Simulation summary

hafnium cobalt platinum germanide Hf2CoPtGe2 (space group P3m1); HISS+SOC; V/N: 16.2 Å3/atom
titanium vanadium silicide TiVSi (space group P4/nmm), -2% uniaxial deformation along [100]; DFT-PBEsol; V/N: 14.1 Å3/atom
LaYAuZn intermetallic (space group F-43m); AM05; V/N: 23.6 Å3/atom
sodium aluminum sulfide NaAlS2 (space group P-3m1); DFT (LDA); V/N: 17.2 Å3/atom
In2GaAlP4 (space group P3m1), at 6 GPa; DFT-r2SCAN; V/N: 21.5 Å3/atom
ordered Hf0.25Zr0.75N (space group Pmmm); DFT-r2SCAN; V/N: 11.9 Å3/atom
As5BGa3In (space group R3m); DFT-HSE06; V/N: 22.1 Å3/atom
ILiO6Ti2 (space group R3); SevenNet-0 (machine-learned potential); V/N: 11.4 Å3/atom
CdPb3Se4 (space group Pm-3m); DFT-r2SCAN; V/N: 27.9 Å3/atom
NaYO2 (space group P63/mmc), -2% uniaxial strain along [11-20]; DFT-HSE06; V/N: 13.9 Å3/atom; vs lab value: unstrained NaYO2 (C2/c): volume = 13.62 Å³/atom (diffraction)
VCu4 (space group C2/m); DFT-HSE06 (remark: not the ground state); V/N: 12.8 Å3/atom
Be3N2 (space group P63/mmc), +1.2% biaxial strain in the (0001) plane; DFT-r2SCAN; V/N: 6.9 Å3/atom; vs lab value: unstrained Be3N2 (Ia-3): volume = 6.75 Å³/atom (diffraction)
ordered Hf0.75Ti0.25O2 (space group C2/m), -1.6% equibiaxial strain in (001); SevenNet-0 (machine-learned potential); V/N: 12.0 Å3/atom
gallium niobium fluoride GaNbF6 (space group Fm-3m); SevenNet-0 (machine-learned potential); V/N: 23.9 Å3/atom
potassium zinc gold selenide KZnAuSe2 (space group Cmme); DFT-PBEsol; V/N: 26.0 Å3/atom
magnesium oxide MgO, +1.5% uniaxial deformation along [111]; LC-ωPBE; V/N: 9.3 Å3/atom; vs lab value: unstrained MgO (Fm-3m): volume = 9.35 Å³/atom (300 K, diffraction)